With PBEsol, we obtain for ScTi3N4 in Pm-3m (on the lattice of ScAl3N4) an incompressibility of 347 GPa.
Calculations on Co3Ni2Si10 in C2/m with PET-OMat-S (machine-learned potential) yield an incompressibility of 155 GPa.
Calculations on MnFePtNi in No. 47 with PBE yield a lattice parameter a of 3.659 Å, a lattice constant b of 3.776 Å, a lattice parameter c of 3.794 Å, a crystallographic density Dx of 11.55 g cm⁻³, a mean NN distance of 2.629 Å and a d_min(Mn–first shell) of 2.629 Å.
With r²SCAN, we obtain for VRuSi in F-43m an E_form of -0.31 eV per atom.
With GFN1-xTB (tight binding), we obtain for ordered Al₀.₂₅Ga₀.₇₅P in No. 215 (-3% biaxial strain in the (001) plane) a strain energy per atom of 14.20 meV atom⁻¹ and a mean in-plane normal stress in the tension-positive convention of -3.556 GPa.
With r²SCAN, we obtain for ordered Sb₂Se₀.₇₅Te₀.₂₅ in No. 156 (-3.6% biaxial strain in the (0001) plane) a lattice strain Δd/d0 of the (0001) planes of 5.979 %.
With PBE, we obtain for SrMgHfTiO₆ in No. 25 a me* of 0.82 mₑ.
Calculations on Co₂NiSn₂S₂ in No. 12 with MACE-MPA-0 (machine-learned potential) yield a volume of 15.8 Å³ per atom.
Calculations on CCr₂ in No. 164 with MACE-MPA-0 (machine-learned potential) yield a volume of 9.7 Å³ per atom.
Calculations on Ge₂SiC in No. 156 (at 1.5 GPa) with LDA yield a volume of 15.2 Å³ per atom.
Calculations on Co3Bi2S2 in C2/m with PBEsol yield a near-Fermi-level density of states (DOS, window half-width ≈ 0.4 eV) of 0.710 states/eV per atom, a spin polarization near the Fermi level of -9.16 % and a largest local magnetic moment (spin contribution) of 0.342 μ_B.
Calculations on GaLuO3 in R3 with r²SCAN yield an E_form of -2.80 eV per atom.
With MACE-MPA-0 (machine-learned potential), we obtain for CoPd in No. 166 (-0.5% uniaxial strain along [0001]) a volume of 13.4 Å³ per atom.
Calculations on ordered Mg₀.₅Cd₀.₅Co₂O₃ in No. 8 with CHGNet 0.3.0 (machine-learned potential) (remark: not the ground state) yield a min. optical phonon freq. at Γ (imag. as negative) of 77.42 cm^-1.
With PET-MAD-S 1.6 (machine-learned potential), we obtain for Cs₂LiGaI₆ in No. 123 a Voigt–Reuss–Hill shear modulus of 8.50 GPa, a Hill-averaged Young's modulus of 21.29 GPa, an elastic constant C11 of 31.38 GPa, an elastic constant C12 of 7.88 GPa, an elastic constant C13 of 7.33 GPa and an elastic constant C33 of 22.68 GPa.
With GW (G0W0@PBE), we obtain for cubic CdF₂ (+2% biaxial strain in the (111) plane, other dimensions held) a computed electronic band gap of 5.10 eV. In the lab, unstrained CdF2 (Fm-3m) shows a band gap of 7.8 eV (an indirect gap, at an unstated temperature).
With PET-OMat-S (machine-learned potential), we obtain for ordered ReS₀.₂₅Te₁.₇₅ in No. 8 (remark: doubtful: it includes the strain energy of another functional's geometry) an E_form of 0.04 eV per atom.
Calculations on BaSnHf₂O₆ in No. 25 with r²SCAN (remark: doubtful) yield a hole effective mass (harmonic mean over directions) of 2.095 mₑ.
With LDA, we obtain for Hg₂ZnTe₃ in No. 5 (+0.5% uniaxial strain along [100]) a me* of 0.23 mₑ.
With LDA, we obtain for CaMgGe in F-43m a νH of 0.220, a speed of sound (longitudinal, polycrystalline) of 5.433 km/s, a polycrystalline shear wave velocity of 3.254 km/s and a Debye temperature from elastic constants of 371.0 K.
Calculations on wurtzite ZnS in P63mc with MACE-MPA-0 (machine-learned potential) yield a volume of 20.3 Å³ per atom. Measurements on it find a volume of 19.81 Å³/atom (diffraction).
Calculations on MoTa3Co8 in P3m1 with EAM (force field) (remark: without LO-TO splitting) yield a highest optical phonon frequency at Γ of 408 cm^-1.
Calculations on TaSiC₂ in No. 186 (+2.4% biaxial strain in the (0001) plane) with PBEsol yield a volume of 12.6 Å³ per atom.
With PBEsol, we obtain for HfNbCN in No. 123 a near-Fermi-level density of states (DOS, window half-width ≈ 0.2 eV) of 0.350 states/eV per atom, a Fermi velocity averaged over the Fermi surface of 8.006 10⁵ m/s, a Voigt–Reuss–Hill shear modulus of 193.0 GPa, a Hill-averaged Young's modulus of 477.4 GPa, an elastic constant C11 of 570.6 GPa and an elastic constant C12 of 236.6 GPa.
Calculations on ZrRuSiN in R3m with LDA (remark: without LO-TO splitting) yield a highest optical phonon frequency at Γ of 451 cm^-1.
With r²SCAN, we obtain for ordered Sn₀.₂₅Ge₀.₇₅Te in No. 8 (-1.5% biaxial strain in the (001) plane) a longest Ge–neighbour distance in the first coordination sphere of 3.307 Å.
Calculations on WC-type NbN with PBEsol yield a total density of states (TDOS) at EF of 0.114 states/eV per atom.
With PET-OMat-S (machine-learned potential), we obtain for ordered Cd₀.₂₅Zn₀.₇₅S₀.₂₅Te₀.₇₅ in No. 6 a volume of 28.6 Å³ per atom.
With HSE06, we obtain for GaAlBN₃ in No. 156 a computed smallest direct gap of 4.731 eV.
With HSE06@PBE, we obtain for ordered PbMo₀.₅W₀.₅O₄ in No. 82 a computed smallest direct gap of 4.156 eV.
With LDA, we obtain for MgSn₄S₃Se₂ in No. 8 (remark: doubtful: the gap is so narrow that the bands may be crossed or inverted) a computed electronic band gap of 0.07 eV.
With r²SCAN, we obtain for Co6MnO8 in R-3m a computed lowest unoccupied minus highest occupied band energy on the Brillouin-zone sampling grid (can exceed the band gap, 0 if smaller than 0.1 eV) of 1.15 eV.